Crystal & Symmetry & System & Theory & Remark & Result & experimental value \\
\hline
ordered W₀.₇₅Mo₀.₂₅Se₂ & #44 & -3% uniaxial strain along [001] & GFN1-xTB (tight binding) & doubtful & electron band mass 0.98 m0 & - \\
γ-Si3N4 & Fd-3m & - & r2SCAN & doubtful & hole eff. mass (directional harmonic avg.) 0.753 m0 & - \\
In4TeSe2S & P3m1 & - & PET-OMat-S+D3(BJ) (machine-learned potential) & - & formation energy per atom -0.44 eV per atom & - \\
TiCu & #187 & - & PBEsol & - & volume per atom 13.8 A^3/atom & TiCu (P4/mmm): volume 14.08 Å³/atom (diffraction) \\